Calculated properties

With GGA-PBEsol, we obtain for GdLaAg4Sn4 [P4mm] (-1% biaxial strain in the (110) plane) a lattice strain perpendicular to the (110) planes of 1.050 %.
Calculations on Ti$_3$WO$_8$ [C2/m] (+1% biaxial strain parallel to (001)) with LDA yield an electronic DOS in a window of about ±0.4 eV centered on the Fermi energy of 0.526 states/eV per atom and a highest spin moment of any atom of 0.001 μ_B.
Calculations on ZrSSe [P21/m] (on the lattice of SnSSe) with optB88-vdW yield a calculated band-gap energy of 0.61 eV. Measurements on ZrSSe (P-3m1) find a band gap of 1.46 eV (single crystal, n-type, approximate).
Calculations on Al$_2$SeS [P$\bar{6}$m2] with PBE+D3 yield a bulk modulus K of 33 GPa.
Calculations on CdCl2-type CoCl$_2$ [R$\bar{3}$m] ([11$\bar{2}$0] axis strained uniaxially by -0.8%) with LDA (VWN) yield a magnetic moment of 1.00 Bohr magnetons per atom.
With SCAN, we obtain for monoclinic Mo$_2$ZrO$_8$ [C2/c] (+3% biaxial strain parallel to (010)) a calculated smallest valence-to-conduction band gap at the same k-point of 3.146 eV.
Calculations on Nb$_2$ZrHfO$_8$ [C222] with SevenNet-l3i5 (machine-learned potential) yield an atomic volume of 14.1 Å3/atom.
With GGA-PBE, we obtain for Al$_{12}$Hf$_3$Sc [P4mm] an enthalpy of formation of -0.41 eV per atom.
With PET-OMat-S (machine-learned potential), we obtain for GaAlPSb [R3m] (remark: without LO-TO splitting) a maximum zone-center phonon frequency (no LO-TO splitting) of 365 cm⁻¹.
With GGA-PBE, we obtain for RuLa$_2$LiO$_6$ [P2$_1$/c] (+1.5% biaxial strain parallel to (100)) (remark: not the ground state) an atomic volume of 12.9 Å3/atom. When unstrained RuLa2LiO6 (P21/c) is measured, the volume is 12.20 Å³/atom (diffraction).
Calculations on Sn$_2$Cs$_2$Cl$_3$Br$_3$ [P4mm] with GGA-PBE yield a unit cell dimension a of 5.765 Å, a unit-cell edge length c of 11.53 Å, a mass per unit volume of 3.679 g/cm³, a mean NN distance of 3.075 Å, a shortest bond length from Sn to its first coordination sphere of 2.712 Å and a longest center-to-vertex distance in the Sn coordination polyhedron of 3.012 Å.
Calculations on Zn$_2$Co$_5$Nd$_2$ [R$\bar{3}$m] with GGA-PBE yield an enthalpy of formation of -0.12 eV per atom.
Calculations on Ga$_6$P$_5$As [P3m1] (+6.75% [0001]/[1$\bar{1}$00] shear strain) with GGA-PBEsol yield an energy relative to the unstrained structure of 11.88 meV per atom and a shear stress component of 2.735 GPa.
With LDA, we obtain for GeBi$_3$SbS$_7$ [P3m1] (remark: doubtful) a directionally averaged hole effective mass (harmonic mean) of 0.571 m₀.
With GGA-PBE, we obtain for CrFeLuO$_4$ [R3m] ([0001] axis strained uniaxially by +2.4%) a magnetic moment of 1.07 Bohr magnetons per atom.
With GGA-PBE, we obtain for Li2Pd3SN8 [R-3m] an enthalpy of formation of 0.85 eV per atom.